{"compound": "Co3NiCu2", "space_group": "P-6m2, hexagonal", "system": "(11-20) slab, 7.4 Å film", "method": "HSE06 hybrid DFT", "remark": "doubtful: the cells may be in different spin or electronic states, so their differences needn't come from the stated change", "density of states within about 0.2 eV of the Fermi energy [states/eV per atom]": 0.247, "spin polarization near EF [%]": 7.95}
{"compound": "Ba2Ag2CoO2Se2", "space_group": "I4/mmm", "method": "r2SCAN meta-GGA", "remark": "doubtful: it relaxed to a cell whose proportions differ from the given one's by over 8%", "density of states within about 0.2 eV of the Fermi energy [states/eV per atom]": 0.053, "spin polarization near EF [%]": -24.39, "maximum local spin moment [μB]": 2.536, "experiment": "ordered moment = 3.97 μB (for Co, 5 K, powder neutron diffraction)"}
{"compound": "InGa4PAs4", "space_group": "R3m, rhombohedral", "system": "(11-20) slab, 8.1 Å film", "method": "GGA-PBEsol", "ionisation energy [eV]": 5.04}
{"compound": "TlCrO2Cl2", "space_group": "Pmm2", "method": "HSE06 hybrid DFT", "computed largest eigenvalue gap in the neighborhood of the Fermi level [eV]": 2.598, "computed energy gap between occupied and unoccupied states [eV]": 2.598, "maximum local spin moment [μB]": 2.923}